According to LDA, cubic TiCo4Pt (F-43m, no. 216) has a bulk modulus of 232 GPa.
According to PBE0, anatase titania (I4_1/amd, no. 141) (-1% isotropic strain within the (001) plane) has a calculated band gap of 4.6 eV. Experimentally, unstrained TiO2 (anatase, I41/amd) has a band gap of 3.2 eV.
According to PBEsol, rhombohedral HfNb3O8 (R-3m, no. 166) (+1% isotropic strain within the (0001) plane) has an electronic density of states near the Fermi level (within about 0.4 eV) of 0.564 states/eV per atom, a strain energy of 1.750 meV per atom and an average in-plane normal stress (+ tensile, − compressive) of 3.031 GPa.
At the LC-ωPBE level, orthorhombic C2Cl4N3P (Cmcm, no. 63) (under 1.5 GPa) shows a calculated direct gap E_g,dir of 10.85 eV.
At the OFR2 level, rhombohedral Hf2Mn3Fe (R-3m, no. 166) shows a net magnetization of 0.6 μB per atom.
According to PET-MAD-S 1.6 (machine-learned potential), Pb5S3Se2 (Immm) has a polycrystalline shear modulus in the Voigt-Reuss-Hill approximation of 25.33 GPa, a Hill Young's modulus E_H of 65.47 GPa, a Poisson's ratio (Voigt–Reuss–Hill average) of 0.292, an aggregate compressional wave velocity V_P of 3.352 km/s, a v_t (polycrystal) of 1.816 km/s and a Θ_D (elastic) of 198.9 K.
At the GLLB-SC level, γ-tellurium dioxide (sheared by +2.25% between the [010] and [100] axes) shows an average electron effective mass of 0.79 m_0.
At the BEEF-vdW level, cubic TiCo (Pm-3m, no. 221) (-1.2% [111] uniaxial strain) shows a μ_orb of the most magnetic element of 0.037 μ_B, a strain energy of 1.256 meV per atom and a σ_uniaxial (tensile > 0) of -2.265 GPa.
At the rVV10 level, triclinic C22H10Cl4N2 (P-1, no. 2) (under 2 GPa) (remark: doubtful) shows a hole effective mass (harmonic mean over directions) of 1.696 m_0.
According to r²SCAN+D3(BJ)-ATM, tetragonal Y4CGa2 (I4/mmm, no. 139) has an E_f of -0.6 eV per atom.
At the PBEsol level, tetragonal HfAu2 (I4/mmm, no. 139) shows a volume of 18 Å³ per atom.
At the PBEsol level, monoclinic AgAuPbO2 (C2/c, no. 15) shows a min. optical phonon freq. at Γ (imag. as negative) of 26.71 1/cm.
At the MS-B86bl level, monoclinic CoTeCl (C2/m, no. 12) shows an average electron effective mass of 0.77 m_0.
At the HSE06 level, trigonal BeCdHgSe3 (P3m1, no. 156) (+0.5% isotropic strain within the (0001) plane) shows a lattice strain Δd/d_0 of the (0001) planes of -0.346 %.
At the WC level, TiNbCu4Al2 (P4/mmm) (+2% biaxial strain in the (001) plane) shows an electronic density of states near the Fermi level (within about 0.4 eV) of 0.611 states/eV per atom, a spin polarization near E_F of 2.69 % and a largest local spin magnetic moment μ_spin of 0.532 μ_B.
According to PBEsol, Ag2MgI4 (Cmmm) has a bulk modulus of 31 GPa.
At the PBEsol level, Cr2Hf2C3 (R3m) (-1% biaxial strain in the (10-10) plane) shows a volume of 11 Å³ per atom.
At the LDA level, tetragonal Ta2FeZn (P4/mmm, no. 123) shows a bulk modulus of 226 GPa.
According to HSE06, orthorhombic GdCN2F (Cmcm, no. 63) has a net magnetization of 1.4 μB per atom.
At the LAK level, trigonal Pt2Al3 (P-3m1, no. 164) (+2% axial strain along [11-20] at fixed cross-section) shows an electronic density of states near the Fermi level (within about 0.2 eV) of 0.166 states/eV per atom.
At the rev-vdW-DF2 level, cubic Cu2CoSn (F-43m, no. 216) (remark: doubtful: it includes the strain energy of another functional's geometry) shows an E_f of 0.1 eV per atom.
At the PET-OMat-S (machine-learned potential) level, BaSrMn4O6 (C2/m) (remark: doubtful: it relaxed to a cell whose proportions differ from the given one's by over 8%) shows a polycrystalline shear modulus in the Voigt-Reuss-Hill approximation of 29.78 GPa, a Hill Young's modulus E_H of 73.73 GPa, a Poisson's ratio (Voigt–Reuss–Hill average) of 0.238, an aggregate compressional wave velocity V_P of 4.227 km/s, a v_t (polycrystal) of 2.478 km/s and a Θ_D (elastic) of 328.6 K.
At the r2SCAN level, cubic helium (Im-3m, no. 229) (under 2 GPa) shows an average electron effective mass of 1.00 m_0.
At the HISS level, trigonal CoPdAu2In (P3m1, no. 156) (-2% [0001] uniaxial strain) shows a volume of 18 Å³ per atom.